First-principles data

r2SCAN run on CaMg2Sb2 (space group P-3m1, no. 164) finished: volume per atom = 28.5 Å³/atom; vs experimental value: volume 28.51 Å³/atom (diffraction)
SCAN run on (11-20) MgZnSSe surface (space group P3m1, no. 156), 4.1 Å film finished: E_vac − E_CBM = 3.07 eV
PBE run on TaNbC2 (space group P-6m2), (11-20) surface, 9.3 Å film finished: work function Φ = 4.16 eV
PBEsol run on GaB4P5 (space group Cm, no. 8) finished: lattice parameter a = 11.00 angstrom, length of lattice vector b = 3.301 angstrom, c = 8.165 angstrom
PET-OMat-S (machine-learned potential) run on (010) MnIrSi surface (space group Pnma, no. 62), 7.7 Å film finished: E_surf = 2.22 J m⁻²
PBE run on (010) ScAlGaN3 surface (space group C2/c, no. 15), 4.6 Å film finished: E_surf = 1.92 J m⁻²
PBEsol run on ThAg2 (space group P6/mmm), (10-11) surface, 10.3 Å film finished: work function Φ = 3.60 eV
MEAM (force field) run on CoNi2Al3 (space group P-3m1, no. 164) finished: volume per atom = 12.0 Å³/atom
PBE run on (001) rock-salt hafnium carbide surface, 6.9 Å film finished: DOS near EF (about ±0.2 eV) = 0.166 states/eV per atom
PBEsol run on In3P2As (space group P3m1, no. 156) finished: volume per atom = 26.3 Å³/atom
PBEsol run on niobium (Nb), (111) facet, 3.8 Å film finished: average nearest-neighbor distance ⟨dNN⟩ = 2.543 angstrom, extent of the slab's atomic coordinates along the surface normal = 2.393 angstrom, minimum atomic pair distance r_min = 2.393 angstrom
HSEsol run on (10-10) KSnAs surface (space group P6_3mc, no. 186), 7.1 Å film finished: E_vac − E_CBM = 2.63 eV
PBEsol run on 4H-zinc sulfide, neutral V_{S} (site 2 of 2), under -1.5% of biaxial strain in the (0001) plane, 32-atom cell finished: mean outward relaxation of the nearest neighbours around the defect = -0.228 angstrom, greatest distance moved by any host atom = 0.520 angstrom
PBEsol run on (11-20) zirconium carbosulfide MAX phase surface, 5.1 Å film finished: work function Φ = 3.45 eV
PBEsol+D3(BJ) run on MgZnO2 (space group Pmn21), neutral Zn vacancy, under +0.8% of biaxial strain in the (001) plane ({0001} on the underlying hexagonal axes), 32-atom cell finished: total spin moment ms of the cell = 2 Bohr magnetons, maximum local spin moment = 0.527 Bohr magnetons
PBE run on Ga2AlInO6 (space group R3, no. 146), Cd_{Ga} (site 2 of 2), 1 in 8 finished: calculated maximum bandgap in the neighbourhood of the Fermi energy = 2.368 eV, calculated HOMO-LUMO energy gap ΔEHL = 0.000 eV
HSE06@PBE run on Hg3AsSe3SI (space group P63mc), sheet, 2 layers finished: calculated direct gap Eg,dir = 2.084 eV
r2SCAN run on (11-20) GeSi3 surface (space group R3m, no. 160), 3.9 Å film, hydrogen-capped finished: E_vac − E_CBM = 2.81 eV
PBEsol run on Cr2VAs2I2 (space group C2/m), (001) surface, 12.2 Å film finished: work function Φ = 4.00 eV
WC run on GeSiO4 (space group Cmmm), (100) surface, 15.3 Å film (remark: doubtful: it includes the strain energy of another functional's geometry) finished: E_surf = 1.36 J m⁻²
PBE run on (11-20) TaVC surface (space group P3m1, no. 156), 4.5 Å film finished: E_surf = 3.27 J m⁻²
PBE run on SnGe2 (space group P-3m1), (10-11) surface, 3.5 Å film, hydrogen-capped finished: film thickness t between the outermost non-hydrogen atom centers = 0.935 angstrom, minimum interatomic distance excluding H atoms = 2.484 angstrom
r2SCAN run on Na2ReI4Br2, free-standing 2D crystal finished: E_vac − E_VBM = 6.53 eV
PBEsol run on KCo2In9 (space group P6/mmm, no. 191), neutral V_{In} (10-fold site), 24-atom cell finished: DOS near EF (about ±0.4 eV) = 0.524 states/eV per atom